Calculated properties

With RPBE, we obtain for AgInSn (Cm) (+1% isotropic strain within the (010) plane) (remark: doubtful) a mean Fermi speed of 10.02 10⁵ m/s.
With DFT (LDA), we obtain for Cd (cadmium metal) (Im$\bar{3}$m) (remark: doubtful) a mean Fermi speed of 14.12 10⁵ m/s.
With LDA (VWN), we obtain for CaPt$_2$Cd (Fm$\bar{3}$m) a mean Fermi speed of 6.573 10⁵ m/s.
Calculations on AgCrSe$_2$ (silver chromium diselenide) (R$\bar{3}$m) with DFT (LDA) yield a mean Fermi speed of 2.800 10⁵ m/s and a max. atomic spin moment m$_s$ of 2.964 μ_B. Measurements on AgCrSe2 (hexagonal delafossite-type, polar R3m) find an ordered moment of 2.53 μB (for Cr, 1.5 K, neutron powder diffraction).
With DFT (LDA), we obtain for Ag (elemental silver) (Fm$\bar{3}$m) a mean Fermi speed of 14.40 10⁵ m/s.
With DFT-PBEsol, we obtain for LiCuF$_2$ (P4/mmm) a mean Fermi speed of 2.098 10⁵ m/s.
With DFT-PBE, we obtain for L12 trinickel silicide (fixed Ni$_3$Ge cell) a mean Fermi speed of 1.564 10⁵ m/s, a Hill shear modulus of 84.36 GPa, a VRH Young's modulus of 214.4 GPa, an elastic stiffness constant C$_{11}$ of 241.7 GPa, an elastic stiffness constant C$_{12}$ of 113.2 GPa and an elastic stiffness constant C$_{44}$ of 101.2 GPa. Experimentally, unstrained Ni3Si (Pm-3m) has a Young's modulus of 139.3 GPa.
With optB86b-vdW, we obtain for B2 CuZn (remark: doubtful) a mean Fermi speed of 13.59 10⁵ m/s.